Calculated properties

Q: What does DFT-HSE06 give for Pb4S2SeTe [P4mm, tetragonal] (+1.5% uniaxial strain along [100])?
A: The c-axis lattice parameter is 12.53 Å, the crystal density is 7.606 g/cm³, the average nearest-neighbour interatomic distance is 2.901 Å, the shortest S–X distance (X in the first shell) is 2.789 Å, the maximum first-shell S–neighbour separation r_max is 3.148 Å and the mean strain normal to the load axis is -0.522 %.

Task: estimate the DFT-PBEsol result for Cd3SnS3Se [R3m, rhombohedral].
Answer: volume per atom 21 Å^3/atom

Q: What does DFT-PBEsol give for AgLaCu [P4/nmm] (on the lattice of MgLaCu)?
A: The basal-plane resistivity due to electron-phonon scattering at 300 K is 36.72 μΩ-cm, the phonon-limited electrical resistivity ρ_c at 300 K is 79.83 μΩ-cm, the electron-phonon mass enhancement parameter λ is 0.635 and the electron mean free path at 300 K is 3.212 nm.

Task: estimate the WC result for BAs [P63/mmc] (remark: doubtful: it includes the strain energy of another functional's geometry).
Answer: energy difference ΔE with respect to the zincblende phase 954.0 meV/atom

Q: What does DFT-r2SCAN give for ZnTl2SnSb4 [I-42m, tetragonal]?
A: The wavenumber of the lowest-lying optical phonon at the Brillouin zone centre (negative if imaginary) is 31.58 cm⁻¹.

Task: estimate the PBEsol+D3 result for BaSiF6 [Fm-3m, cubic].
Answer: ν (Hill average) 0.361

Q: What does DFT-r2SCAN give for MgSn5 [R32, rhombohedral]?
A: The DOS within ~0.2 eV of E_F is 0.485 states/eV per atom, the direction-averaged Drude plasma frequency is 7.694 eV, the in-plane Drude plasma frequency is 7.950 eV, the unscreened plasma frequency along c is 7.154 eV, the mean ρ_0 × λ over crystal directions is 9.751 10⁻¹⁶ Ω m² and the product of resistivity and electron mean free path in the ab plane is 9.326 10⁻¹⁶ Ω m².

Q: What does DFT-PBEsol give for Ba4Si2Se3S5 [P1]?
A: The VRH shear modulus G is 15.36 GPa, the Young's modulus E in the Hill approximation is 39.38 GPa, the max. Γ phonon freq. (computed cell) is 522.3 cm⁻¹, the energy relative to the composition-weighted average of Ba2SiSe4 and Ba2SiS4 in their P21/m forms is 17.13 meV/atom, the ν (Hill average) is 0.282 and the aggregate compressional wave velocity V_P is 3.392 km/s.

Q: What does DFT-PBEsol give for NaInO2 [P6_3/mmc, hexagonal] (remark: doubtful: two programs disagree under PBEsol)?
A: The double refraction (n_e − n_o) is -0.248.

Task: estimate the PET-MAD-S 1.6+D3(BJ) (machine-learned potential) result for C2F6S [P21/m] (at 3 GPa).
Answer: wavenumber of the lowest-lying optical phonon at the Brillouin zone centre (negative if imaginary) -43.14 cm⁻¹

Task: estimate the DFT-r2SCAN result for Cd3ZnS3Te [P3m1, trigonal] (-3% biaxial strain in the (0001) plane).
Answer: strain perpendicular to the (0001) plane 2.396 %

Task: estimate the DFT-r2SCAN result for Mg2GeO4 [I-42m, tetragonal] (remark: without LO-TO splitting).
Answer: ω_max(Γ) 762 cm⁻¹
When Mg2GeO4 (Fd-3m) is measured, the highest zone-centre phonon is 777 cm⁻¹ (powder, Raman).

Q: What does HSE12 give for CV2 [P-3m1, trigonal] (+1% uniaxial strain along [0001])?
A: The wavenumber of the lowest-lying optical phonon at the Brillouin zone centre (negative if imaginary) is 191.3 cm⁻¹.

Q: What does DFT-HSE06 give for CdAlNO [Pmc2_1, orthorhombic]?
A: The calculated E_gap is 1.9 eV.

Task: estimate the MACE-MPA-0 (machine-learned potential) result for Cd2SnZn2Te5 [Imm2].
Answer: wavenumber of the lowest-lying optical phonon at the Brillouin zone centre (negative if imaginary) 14.92 cm⁻¹

Q: What does DFT-r2SCAN give for BaYZn [P4/mmm, tetragonal]?
A: The volume per atom is 33 Å^3/atom.

Q: What does vdW-DF2 give for GaP [P4_2/mnm, tetragonal]?
A: The calculated E_gap is 1.2 eV.
As measured, GaP (phase not stated) has a band gap of 2.25 eV (300 K, thermal band gap).

Task: estimate the PET-OMat-S (machine-learned potential) result for Ti6PtTe2 [P-62m].
Answer: VRH shear modulus G 45.74 GPa, Young's modulus E in the Hill approximation 121.6 GPa, C11 187.6 GPa, C12 96.36 GPa, C13 90.66 GPa and C33 147.1 GPa

Task: estimate the PET-MAD-S 1.6+D3(BJ) (machine-learned potential) result for ScHAt2 [P6_3/mmc, hexagonal].
Answer: wavenumber of the lowest-lying optical phonon at the Brillouin zone centre (negative if imaginary) 16.27 cm⁻¹

Q: What does DFT-HSE06 give for Sc2GeSe4 [C2/m, monoclinic]?
A: The calculated minimum vertical band gap is 1.557 eV.

Task: estimate the rVV10 result for BeZn5S4Te2 [P3m1, trigonal].
Answer: calculated E_gap 0.2 eV

Q: What does DFT-PBEsol give for SrTaP2O8 [C2/m, monoclinic] (+1% biaxial strain in the (001) plane) (remark: without LO-TO splitting)?
A: The ω_max(Γ) is 1174 cm⁻¹.

Q: What does DFT-r2SCAN give for MgTe [R3m, rhombohedral]?
A: The crystal density is 3.731 g/cm³, the average nearest-neighbour interatomic distance is 2.799 Å, the lattice parameter along the a axis is 4.575 Å, the c-axis lattice parameter is 44.76 Å and the mean bond length between the Te site and its 4 nearest neighbours is 2.800 Å.
In the lab, MgTe (wurtzite, P63mc) shows a density of 3.85 g/cm³.

Task: estimate the MACE-MPA-0 (machine-learned potential) result for Ti3ReNi2 [P4/mmm, tetragonal] (+1.5% uniaxial strain along [100]).
Answer: wavenumber of the lowest-lying optical phonon at the Brillouin zone centre (negative if imaginary) 72.92 cm⁻¹

Q: What does DFT-PBEsol give for IrB [P4/nmm, tetragonal]?
A: The volume per atom is 11 Å^3/atom.

Task: estimate the DFT-r2SCAN result for Rh5Sb3 [Cmmm, orthorhombic] (remark: without LO-TO splitting).
Answer: ω_max(Γ) 246 cm⁻¹

Task: estimate the DFT-r2SCAN result for MgAl [Cmmm, orthorhombic] (on the lattice of MgZn).
Answer: DOS within ~0.4 eV of E_F 0.338 states/eV per atom, direction-averaged Drude plasma frequency 8.640 eV and mean ρ_0 × λ over crystal directions 8.184 10⁻¹⁶ Ω m²

Task: estimate the DFT-HSE06 result for Cs4Si2As3P [Cm].
Answer: calculated E_gap 1.8 eV

Q: What does vdW-DF3-opt1 give for HfZrGe2O8 [Cm, monoclinic]?
A: The volume per atom is 12 Å^3/atom.

Q: What does PET-OMat-S (machine-learned potential) give for SrCaRh2Ge2 [P4mm]?
A: The C44 is 31.80 GPa, the ν (Hill average) is 0.221, the aggregate compressional wave velocity V_P is 3.902 km/s, the isotropic aggregate V_S is 2.336 km/s and the Θ_D (elastic) is 273.7 K.

Q: What does DFT-r2SCAN give for Ba2ScRuO6 [Fm-3m, cubic] (remark: not the ground state; without LO-TO splitting)?
A: The ω_max(Γ) is 758 cm⁻¹.

Task: estimate the MACE-MPA-0 (machine-learned potential) result for Sr2ZnPAs [P2_1/m, monoclinic].
Answer: volume per atom 28 Å^3/atom